DFT results

1. scheelite-type barium molybdate: PET-OMat-S (machine-learned potential) mean phonon thermal conductivity κph at a temperature of 300 K 2.005 W/m-K, 300 K lattice thermal conductivity (LTC) transverse to the c axis 2.161 W/m-K, c-axis lattice thermal conductivity at 300 K 1.693 W/m-K, directionally averaged lattice thermal conductivity at 300 K without isotope scattering 2.030 W/m-K
2. CdMg2O3 (C2/c): PET-OMat-S+D3(BJ) (machine-learned potential) mean phonon thermal conductivity κph at a temperature of 300 K 4.674 W/m-K, directionally averaged lattice thermal conductivity at 300 K without isotope scattering 4.721 W/m-K
3. B5N3PAs (Imm2), at 6 GPa: PET-OMat-S (machine-learned potential) mean phonon thermal conductivity κph at a temperature of 300 K 77.91 W/m-K, directionally averaged lattice thermal conductivity at 300 K without isotope scattering 81.94 W/m-K
4. beryllium oxide (P63/m): PET-OMat-S+D3(BJ) (machine-learned potential) mean phonon thermal conductivity κph at a temperature of 300 K 91.65 W/m-K, 300 K lattice thermal conductivity (LTC) transverse to the c axis 61.05 W/m-K, c-axis lattice thermal conductivity at 300 K 152.8 W/m-K, directionally averaged lattice thermal conductivity at 300 K without isotope scattering 91.94 W/m-K; vs observed: BeO (P63mc): thermal conductivity 2.1 W/(cm K) (ceramic, 98% BeO), thermal conductivity 2.2 W/(cm K) (ceramic, 99.5% BeO); BeO (bromellite, P63mc): thermal conductivity 370 W/(m K) (in the basal plane)
5. 2H-ScCuO2 (P63/mmc): r²SCAN (remark: doubtful: two programs disagree under PBEsol) mean phonon thermal conductivity κph at a temperature of 300 K 25.37 W/m-K, 300 K lattice thermal conductivity (LTC) transverse to the c axis 22.39 W/m-K, c-axis lattice thermal conductivity at 300 K 31.33 W/m-K, directionally averaged lattice thermal conductivity at 300 K without isotope scattering 26.09 W/m-K
6. cubic FeVSb: r²SCAN mean phonon thermal conductivity κph at a temperature of 300 K 26.53 W/m-K, directionally averaged lattice thermal conductivity at 300 K without isotope scattering 26.79 W/m-K; vs observed: thermal conductivity 13 W/(m K) (300 K)
7. ZnLaPO (P4/nmm): PET-OMAD-S (machine-learned potential) mean phonon thermal conductivity κph at a temperature of 300 K 1.491 W/m-K, 300 K lattice thermal conductivity (LTC) transverse to the c axis 2.008 W/m-K, c-axis lattice thermal conductivity at 300 K 0.458 W/m-K, directionally averaged lattice thermal conductivity at 300 K without isotope scattering 1.496 W/m-K
8. Zn2MgO3 (I-4m2), at 8 GPa: PET-OMat-S (machine-learned potential) mean phonon thermal conductivity κph at a temperature of 300 K 33.76 W/m-K, 300 K lattice thermal conductivity (LTC) transverse to the c axis 37.91 W/m-K, directionally averaged lattice thermal conductivity at 300 K without isotope scattering 36.78 W/m-K
9. delafossite silver aluminate (R-3m), at 3 GPa: PET-OMat-S (machine-learned potential) mean phonon thermal conductivity κph at a temperature of 300 K 40.72 W/m-K, 300 K lattice thermal conductivity (LTC) transverse to the c axis 43.42 W/m-K, c-axis lattice thermal conductivity at 300 K 35.31 W/m-K, directionally averaged lattice thermal conductivity at 300 K without isotope scattering 41.28 W/m-K
10. ordered AlP0.5As0.5 (P-4m2): PET-MAD-S 1.6+D3(BJ) (machine-learned potential) mean phonon thermal conductivity κph at a temperature of 300 K 68.47 W/m-K, 300 K lattice thermal conductivity (LTC) transverse to the c axis 73.25 W/m-K, c-axis lattice thermal conductivity at 300 K 58.91 W/m-K, directionally averaged lattice thermal conductivity at 300 K without isotope scattering 68.47 W/m-K
11. ZnAl2O4 spinel (Fd-3m), -1.5% biaxial strain in the (001) plane: r²SCAN mean phonon thermal conductivity κph at a temperature of 300 K 31.53 W/m-K, 300 K lattice thermal conductivity (LTC) transverse to the c axis 31.62 W/m-K, c-axis lattice thermal conductivity at 300 K 31.35 W/m-K, directionally averaged lattice thermal conductivity at 300 K without isotope scattering 32.49 W/m-K; vs observed: unstrained ZnAl2O4 (Fd-3m): thermal conductivity 27.3 W/(m K) (ceramic, 97.0% dense, xenon flash)
12. ordered AlP0.25As0.5Sb0.25 (R3m), +1% uniaxial strain along [0001]: PET-MAD-S 1.6 (machine-learned potential) mean phonon thermal conductivity κph at a temperature of 300 K 30.93 W/m-K, 300 K lattice thermal conductivity (LTC) transverse to the c axis 38.19 W/m-K, directionally averaged lattice thermal conductivity at 300 K without isotope scattering 31.19 W/m-K
13. ordered Cd0.75Hg0.25Te (R3m): r²SCAN (remark: doubtful) mean phonon thermal conductivity κph at a temperature of 300 K 1.780 W/m-K, c-axis lattice thermal conductivity at 300 K 1.369 W/m-K, directionally averaged lattice thermal conductivity at 300 K without isotope scattering 1.796 W/m-K
14. ordered Sr0.5Ca0.5O (P4/mmm), 1 + 1 superlattice: PET-MAD-S 1.6 (machine-learned potential) mean phonon thermal conductivity κph at a temperature of 300 K 6.634 W/m-K, 300 K lattice thermal conductivity (LTC) transverse to the c axis 7.101 W/m-K, c-axis lattice thermal conductivity at 300 K 5.700 W/m-K, directionally averaged lattice thermal conductivity at 300 K without isotope scattering 6.658 W/m-K
15. AlSc2N3 (P-3m1), +1.6% biaxial strain in the (0001) plane: PET-OMat-S (machine-learned potential) mean phonon thermal conductivity κph at a temperature of 300 K 12.51 W/m-K, 300 K lattice thermal conductivity (LTC) transverse to the c axis 12.07 W/m-K, c-axis lattice thermal conductivity at 300 K 13.40 W/m-K, directionally averaged lattice thermal conductivity at 300 K without isotope scattering 12.52 W/m-K
16. Bi2Mg2Ca (P-3m1): PET-OMAD-S (machine-learned potential) mean phonon thermal conductivity κph at a temperature of 300 K 3.598 W/m-K, 300 K lattice thermal conductivity (LTC) transverse to the c axis 3.579 W/m-K, c-axis lattice thermal conductivity at 300 K 3.635 W/m-K, directionally averaged lattice thermal conductivity at 300 K without isotope scattering 3.612 W/m-K; vs observed: thermal conductivity 2.91 W/(m K) (polycrystal, 295 K, less the electrons' part, measured total less Wiedemann-Franz electronic part)